Simulation summary

HSE03 run on Ba2Ag4InGe3 (space group P-4m2), lattice parameters set to Ba2Ag4InSn3 values finished: calculated bandgap energy = 0.00 eV
HISS run on ZrVNbSb (space group I4/mmm) finished: calculated bandgap energy = 0.00 eV
HSE06 run on SbGa3N2P2 (space group P3m1), lattice parameters set to SbAl3N2P2 values finished: calculated bandgap energy = 0.00 eV
HSE06 run on SrCaCu4O4 (space group I-4m2), strained +2.25% in shear between [100] and [001] (remark: doubtful: the cells may differ in a second way, such as a distortion that only some of them made, so their differences needn't come from the stated change) finished: calculated bandgap energy = 2.97 eV
r²SCAN run on BaPd2S4 (space group P2_1/m), +0.8% biaxial strain parallel to (001) finished: calculated bandgap energy = 1.09 eV
PBEsol run on CrPt6Mn (space group P4/mmm) finished: calculated bandgap energy = 0.00 eV
HSE06 run on MgPb2Sn2Te5 (space group R3m) finished: calculated bandgap energy = 0.57 eV
r²SCAN+D3(BJ) run on Bi2Se2Te (space group R3m) finished: calculated bandgap energy = 0.63 eV; vs lab value: Bi2Se2Te (alloy, R-3m): band gap 0.25 eV (ARPES at 10-80 K)
r²SCAN run on NaLiZnS2 (space group P3m1), +1.5% biaxial strain in the (0001) plane, other dimensions held finished: calculated bandgap energy = 2.34 eV; vs lab value: unstrained NaLiZnS2 (alloy, P-3m1): band gap 3.41 eV (UV-Vis transmission)
HSE06 run on Ti4AgAl5 (space group P4/mmm), [001] axis strained uniaxially by +2.4% finished: calculated bandgap energy = 0.00 eV
HSE06 run on Ba2ScBiPb2O9 (space group Cmmm), lattice parameters set to Ba2ScBiTi2O9 values finished: calculated bandgap energy = 3.36 eV
PBEsol run on ZrNbFe2P2 (space group Pmn2_1), strained +4.5% in shear between [001] and [010] finished: calculated bandgap energy = 0.00 eV
SG4 run on LaSc2Si4 (space group Immm), -1.5% biaxial strain in the (001) plane, other dimensions held finished: calculated bandgap energy = 0.00 eV
HSE06 run on CsRbP2O5 (space group P1) finished: calculated bandgap energy = 5.72 eV
vdW-DF2 run on MgY3Ga2 (space group P4/mmm) finished: calculated bandgap energy = 0.00 eV
r²SCAN0 run on GeH2ClI (space group Pna21), at 6 GPa finished: calculated bandgap energy = 5.09 eV